DFT results

Formula	Space group	Case	Theory	Remark	Result	experimental value
RbSbF6	R-3	(11-20) surface, 11.6 Å film	r2SCAN+D3(BJ)-ATM	-	γ_surf 0.18 J/m2	-
Pt2Pd3	Immm	(010) surface, 7.9 Å film	DFT (PBE)	-	avg. NN distance r_NN 2.736 Å; film thickness measured between the outermost atomic centers 5.989 Å; minimum interatomic distance 2.666 Å	-
MnBiSe2I	C2/m	-	DFT (PBE)	-	maximum site-projected spin moment 4.169 μB	-
MoPt2-type VPt2	-	(001)-oriented surface, t_film = 8.4 Å	r2SCAN+rVV10	-	work function 5.27 eV	-
K4Bi2O5	Amm2	-	MACE-MPA-0 (machine-learned potential)	-	formation energy from the elements -1.39 eV atom⁻¹	-
LaBiO2I2	-	As substituting for Bi in a sheet, 1 in 4	HSE06@PBE	doubtful	electron affinity (EA) 3.96 eV	-
Al3GaP4	P-43m	neutral P vacancy, 32-atom cell	r2SCAN meta-GGA	-	M_tot per cell 0.998 μB; maximum site-projected spin moment 0.175 μB	-
Cd6SSe5	R3	neutral S on the Se site (SSe) (site 2 of 3), 24-atom host supercell	r2SCAN+D4	-	calculated maximum bandgap in the neighbourhood of the Fermi energy 1.158 eV; calculated E_gap (HOMO-LUMO) 1.158 eV	-
TiPtSi2	Pmn2_1	(100)-oriented surface, t_film = 8.0 Å	DFT (PBEsol)	-	work function 4.45 eV	-
Ta5NbN6	Pm	neutral interstitial C (C_i), 24-atom host supercell	DFT (PBEsol)	-	density of electronic states g(E) within roughly 0.4 eV on either side of the Fermi level 0.154 states/eV per atom	-
Ta (tantalum)	Im-3m	(111)-oriented surface, t_film = 6.7 Å	DFT (PBE)	-	avg. NN distance r_NN 2.702 Å; film thickness measured between the outermost atomic centers 5.101 Å; minimum interatomic distance 2.550 Å	-
vanadium dioxide(R)	-	(100)-oriented surface, t_film = 4.5 Å	DFT (PBEsol)	-	work function 5.41 eV	VO2 (P21/c): work function 4.81 eV
Li4AlTaO6	Amm2	(010)-oriented surface, t_film = 10.3 Å	PBE0@PBE	-	electron affinity (EA) 0.83 eV	-
K (potassium)	-	(110) surface slab, thickness ~11 Å, Pb replacing the outermost K atoms	PBEsol+D3	-	calculated bandgap energy 0.00 eV	-
KLaHf2O6	Imm2	(100)-oriented surface, t_film = 11.7 Å	r2SCAN meta-GGA	doubtful: it includes the strain energy of another functional's geometry	γ_surf 1.23 J/m2	-
CdSnSb2	R3m	substitutional S on the Sb site (SSb) (next to 1 Cd and 3 Sn), substituted fraction x = 1/14	PBE+D3	doubtful: it includes the strain energy of another functional's geometry	substitutional energy -0.10 eV	-
CoPd	P-3m1	(10-10)-oriented surface, t_film = 4.5 Å	DFT-LDA	-	γ_surf 2.13 J/m2	-
ordered Hf0.8Zr0.2C	R-3m	-	SevenNet-0 (machine-learned potential)	-	C44 180.8 GPa; Poisson's ratio (Voigt–Reuss–Hill average) 0.250	-
NbMoS4	P-6m2	substitutional Ti on the Nb site (TiNb), substituted fraction x = 1/4	PBE+D3(BJ)	-	density of electronic states g(E) within roughly 0.4 eV on either side of the Fermi level 0.352 states/eV per atom; near-E_F spin polarization 2.18 %; M_tot per cell 0.634 μB; maximum site-projected spin moment 0.152 μB	-
body-centered cubic barium	-	-	PET-OMAD-S (machine-learned potential)	-	G_H 5.35 GPa; modulus of elasticity (Hill average) 12.83 GPa; C11 13.36 GPa; C12 3.99 GPa; C44 5.84 GPa; Poisson's ratio (Voigt–Reuss–Hill average) 0.199	shear modulus 4.84 GPa, Young's modulus 12.85 GPa (bcc (A2), 298 K), C11 12.6 GPa (single crystal), C12 8 GPa (single crystal), C44 9.5 GPa (300 K, inelastic neutron scattering), Poisson's ratio 0.28 (bcc)
Fe (iron)	-	(111) surface slab, thickness ~10 Å, Ru replacing the outermost Fe atoms	DFT (PBE)	-	density of electronic states g(E) within roughly 0.2 eV on either side of the Fermi level 1.105 states/eV per atom; near-E_F spin polarization 16.65 %; maximum site-projected spin moment 1.770 μB	-
La3Y	P6_3/mmc	-	DFT (PBE)	-	density of electronic states g(E) within roughly 0.2 eV on either side of the Fermi level 1.838 states/eV per atom	-
CaCu5-type LaCu5	P6/mmm	-	r2SCAN meta-GGA	-	density of electronic states g(E) within roughly 0.4 eV on either side of the Fermi level 0.570 states/eV per atom	-
TiO2 (titanium dioxide)	P6_222	substitutional Yb on the Ti site (YbTi), substituted fraction x = 1/9	DFT (PBEsol)	-	cell parameter a 5.775 Å; lattice constant c 6.340 Å; average distance from the dopant site to its 4 nearest neighbors 2.057 Å; change in cell volume per atom 4.223 %	-
ordered Ga0.6Al0.4As	Imm2	(100)-oriented surface, t_film = 6.1 Å	DFT-LDA	-	IP 5.23 eV	-
ScRuP	P-62m	-	MACE-MPA-0 (machine-learned potential)	-	volume per atom 15.1 Å3/atom	-
ordered Sc2Se1.5Te1.5	-	2D sheet	DFT (PBE)	-	electron affinity (EA) 4.80 eV	-
ordered Hf0.5Zr0.5C	P4/mmm	neutral Zr on the Hf site (ZrHf), 32-atom supercell, elemental reference states	LAK	doubtful: it includes the strain energy of another functional's geometry	E_form 0.30 eV	-
HfTiGe2O8	P-1	-	DFT (PBEsol)	-	calculated bandgap energy 1.74 eV	-
Nb	Im-3m	-	r2SCAN meta-GGA	-	density of electronic states g(E) within roughly 0.4 eV on either side of the Fermi level 1.335 states/eV per atom	-
Cs2PtCl3F3	Fmm2	-	PET-MAD-S 1.6 (machine-learned potential)	-	volume per atom 26.0 Å3/atom	-
inverse Heusler Mn2CoSi	F-43m	neutral Co vacancy, 32-atom cell	DFT (PBE)	doubtful	density of electronic states g(E) within roughly 0.4 eV on either side of the Fermi level 0.625 states/eV per atom; M_tot per cell 21 μB; maximum site-projected spin moment 2.601 μB	-